When CN₄Ta₂W₃ [P3m1] is calculated with r2SCAN+rVV10, the average volume per atom is 10.4 Å3/atom.
When BaO₆SrZr₂ [P4/mmm] is calculated with MACE-MPA-0+D3(BJ) (machine-learned potential), the average volume per atom is 14.9 Å3/atom.
When GaInO₈Sc₂Si [Cm] is calculated with MACE-MPA-0 (machine-learned potential), the average volume per atom is 11.7 Å3/atom.
We ran MACE-MPA-0 (machine-learned potential) on Al₂As₂CoFe [R-3m] ((11-20) in-plane biaxial strain of -1%) and found that its average volume per atom is 14.9 Å3/atom.
When β1-Ni₃Si is calculated with LDA, the average volume per atom is 10.1 Å3/atom.
When Al [R-3m] is calculated with PET-MAD-S 1.6 (machine-learned potential), the average volume per atom is 23.6 Å3/atom. Experiment gives Al (Fm-3m) a volume of 16.60 Å³/atom (diffraction).
We ran GFN1-xTB (tight binding) on InAuAl2P4 [Pmm2] (-0.8% uniaxial strain along [010]) and found that its average volume per atom is 22.5 Å3/atom.
When NiPd₂RuSi₄ [Pm] is calculated with PBEsol, the average volume per atom is 13.5 Å3/atom.